compound & symmetry & system & functional & remark & result & observed \\
\hline
barium strontium titanium oxide (BaSrTi2O6) & #25 & at p = 9 GPa & LDA & - & cell volume per atom 11 Å^3/atom & - \\
AuCu3-type ScIn3 & Pm-3m & - & rSCAN & - & density of states N(E) averaged over approximately E_F ± 0.2 eV 0.488 states/eV per atom & - \\
HfSiO4 & #166 & -1.5% (0001) biaxial strain & r2SCAN & - & computed E_g 5.3 eV & unstrained HfSiO4 (amorphous): band gap = 6.0 eV \\
FeCoPtNi intermetallic & #47 & uniaxial [001] strain of +1.6% & PBEsol & - & distance from cobalt to the furthest atom in its first coordination sphere 2.591 Å & - \\
hafnium nickel silicide (HfNiSi2) & #25 & - & PBEsol & - & cell volume per atom 14 Å^3/atom & - \\
PtAgCu2 intermetallic & #160 & cell parameters taken from NiAgCu2 & PBEsol & - & average distance from each atom to its closest neighbor 2.494 Å; ⟨d⟩ from the Pt site to its 12 NNs 2.653 Å & - \\
InAlAsSb & #156 & - & PBE+D3(BJ) & - & cell volume per atom 29 Å^3/atom & - \\
defect chalcopyrite ZnGa2Se4 & - & +3% (001) biaxial strain, out-of-plane dimension fixed & HSE06@PBE & - & computed E_g 2.0 eV & unstrained ZnGa2Se4 (defect chalcopyrite, I-4): band gap = 2.2 eV (298 K, approximate) \\
strontium zirconium titanium oxide (Sr2ZrTiO6) & #38 & - & PBEsol & - & heat of formation -3.3 eV/atom & - \\
zinc-blende GaN & #216 & +2.4% (110) biaxial strain & PW91 & without LO-TO splitting & ω_max(Γ) 539 cm^-1 & unstrained GaN (F-43m): highest zone-centre phonon = 552 cm⁻¹ \\
scandium aluminum nitride (Sc2AlN3) & #12 & - & PBEsol & - & electron effective mass m* 0.20 mₑ & - \\
NaLiTaNbO6 & #146 & - & MACE-MPA-0 (machine-learned potential) & - & second-order elastic constant C44 47.74 GPa; Voigt-Reuss-Hill Poisson ratio ν_VRH 0.244; longitudinal acoustic velocity (polycrystalline average) 5.438 km/s; S-wave velocity of the polycrystalline material 3.166 km/s; Debye temperature (elastic) 458.7 K & - \\
4H-Ge & #194 & +1.2% (0001) biaxial strain & PBE & without LO-TO splitting & ω_max(Γ) 281 cm^-1 & unstrained Ge (diamond, Fd-3m): highest zone-centre phonon = 300.7 cm⁻¹ (single crystal, 298 K, Raman scattering) \\
h-MgO & #194 & hexagonal wurtzite as starting point & SevenNet-l3i5 (machine-learned potential) & - & heat of formation -2.7 eV/atom & MgO (periclase, Fm-3m): formation enthalpy = -601.5 kJ/mol (298 K, assessed for consistency with phase equilibria) \\
hafnium platinum sulfide (HfPtS4) & #10 & uniaxial [100] strain of +3% & GW (G0W0 from PBE) & - & computed smallest valence-to-conduction band gap at the same k-point 1.701 eV & - \\
GaAlSe3 & C2/m & - & r2SCAN & - & cell volume per atom 22 Å^3/atom & - \\
Ru2PtAg & P3m1 & +3% biaxial strain in the (0001) plane & MS2 & - & density of states N(E) averaged over approximately E_F ± 0.4 eV 0.749 states/eV per atom & - \\
GeSiO3 & #221 & - & PBE & - & Voigt-Reuss-Hill Poisson ratio ν_VRH 0.257; longitudinal acoustic velocity (polycrystalline average) 8.634 km/s; S-wave velocity of the polycrystalline material 4.937 km/s; Debye temperature (elastic) 773.6 K & - \\
indium gallium aluminum antimonide (InGaAl4Sb6) & #156 & - & RPBE & doubtful: the gap is so narrow that the bands may be inverted & reciprocal of the direction-averaged inverse hole effective mass 0.113 mₑ & - \\
VSi2 & Cmcm & on the lattice of TiSi2 & WC & - & density of states N(E) averaged over approximately E_F ± 0.2 eV 0.618 states/eV per atom & - \\
Cu6Sn5 intermetallic & #15 & - & r2SCAN & - & cell parameter a 10.99 Å; unit-cell edge length b 7.282 Å; lattice parameter c 9.814 Å; mass density 8.330 g cm⁻³; average distance from each atom to its closest neighbor 2.591 Å; β angle of the conventional unit cell 98.42 deg & a = 11.022, b = 7.282, c = 9.827 Å (on the paper's own axes); Cu6Sn5 (phase not stated): density = 8.28 g/cm³ (298 K) \\
niobium tin sulfide (NbSnS4) & - & two-dimensional structure, in-plane uniaxial ε = +1.5%, ⊥ shortest lattice translation, other dimensions kept constant & RPBE & - & density of states N(E) averaged over approximately E_F ± 0.2 eV 0.454 states/eV per atom & - \\
Au2Pb intermetallic & #227 & +2% (001) biaxial strain & PET-OMat-S (machine-learned potential) & - & strain energy 0.608 meV per atom; direction-averaged in-plane stress σ_ip (positive for tension) 0.343 GPa & - \\
scandium vanadium silicide (ScVSi2) & #51 & at p = 7.5 GPa & MACE-MPA-0 (machine-learned potential) & - & cell volume per atom 14 Å^3/atom & - \\
cesium hafnium chloride (Cs2HfCl6) & #225 & - & PBE & - & cell volume per atom 34 Å^3/atom & - \\
scandium zinc gallium oxide (ScZnGaO4) & #160 & - & PBEsol & - & electron effective mass m* 0.25 mₑ & - \\
cesium rubidium fluoride (CsRbF2) & #123 & - & LDA & - & cell volume per atom 23 Å^3/atom & - \\
LiVF4 & P21/c & - & PBE+U & - & net magnetization 0.3 μB/atom & - \\
BiScO3 & R3m & - & LAK & doubtful: it includes the strain energy of another functional's geometry & E − E(R3c) 15.51 meV per atom & - \\
Mo2SeTe3 & #156 & - & PBE+D3(BJ) & - & cell parameter a 3.440 Å; lattice parameter c 13.44 Å; mass density 7.882 g cm⁻³; average distance from each atom to its closest neighbor 2.657 Å & - \\
zinc mercury telluride (ZnHgTe2) & #115 & +1.5% (001) biaxial strain & Stillinger-Weber (force field) & - & cell volume per atom 31 Å^3/atom & - \\
BaHfSn2O7 & Imma & - & r2SCAN & - & mass density 7.519 g cm⁻³; average distance from each atom to its closest neighbor 2.101 Å; cell parameter a 7.179 Å; unit-cell edge length b 7.530 Å; lattice parameter c 10.87 Å; ⟨d⟩ from the Sn site to its 6 NNs 2.072 Å & - \\